First-principles data

Task: estimate the DFT-LDA result for CoSiO3 (#51).
Answer: highest spin moment of any atom 2.425 μ_B

Experimentally, TiMnO3 (R-3) has an ordered moment of 4.55 μB (powder, for Mn, 4.2 K, neutron diffraction).
Task: estimate the r²SCAN result for pyrophanite (TiMnO3) (#148) (remark: not the ground state).
Answer: highest spin moment of any atom 4.258 μ_B

Task: estimate the r²SCAN+rVV10 result for CaMnSi2O6 (#148) (-3% strain applied along the [11-20] axis).
Answer: highest spin moment of any atom 4.394 μ_B, energy relative to the unstrained structure 4.085 meV per atom and uniaxial stress σ (positive in tension) -3.432 GPa

Q: What does rVV10 give for RuAlCl6 (R-3m) (+1% uniaxial strain along [0001]) (remark: not the ground state)?
A: The highest spin moment of any atom is 0.746 μ_B, the energy relative to the unstrained structure is 0.595 meV per atom and the uniaxial stress σ (positive in tension) is 0.632 GPa.

Q: What does r²SCAN+SOC give for SrRuTeO6 (P312) (at 20 GPa)?
A: The highest spin moment of any atom is 1.490 μ_B and the max. abs. orbital moment on a single atom is 0.027 μ_B.

Task: estimate the DFT-LDA result for CoGa2Se4 (#121) ((001)-plane biaxial strain: +1.5%, cell clamped out of plane).
Answer: highest spin moment of any atom 2.046 μ_B

Task: estimate the HLE17 result for Zn2MnI6 (#162).
Answer: highest spin moment of any atom 4.537 μ_B

Task: estimate the r²SCAN+rVV10 result for CaMnCr4Se8 (#216) (-1% strain applied along the [111] axis).
Answer: highest spin moment of any atom 4.462 μ_B

Q: What does r²SCAN+rVV10 give for Sr2CoZnO2Se2 (#156) (-1.5% [11-20] uniaxial strain, lateral dimensions fixed) (remark: not the ground state)?
A: The highest spin moment of any atom is 2.324 μ_B, the energy relative to the unstrained structure is 1.708 meV per atom and the uniaxial stress σ (positive in tension) is -1.839 GPa.

Measurements on unstrained Ba2LaRuO6 (P-1) find an ordered moment of 1.96 μB (powder, for Ru, neutron diffraction).
Task: estimate the mBJ result for Ba2LaRuO6 (R-3) (+2% uniaxial strain along [0001]) (remark: not the ground state).
Answer: highest spin moment of any atom 2.116 μ_B

Task: estimate the HSE result for CaMn2As2 (#164) (remark: not the ground state).
Answer: highest spin moment of any atom 4.587 μ_B

Q: What does r²SCAN give for hexagonal InFeO3 (remark: not the ground state)?
A: The highest spin moment of any atom is 4.001 μ_B.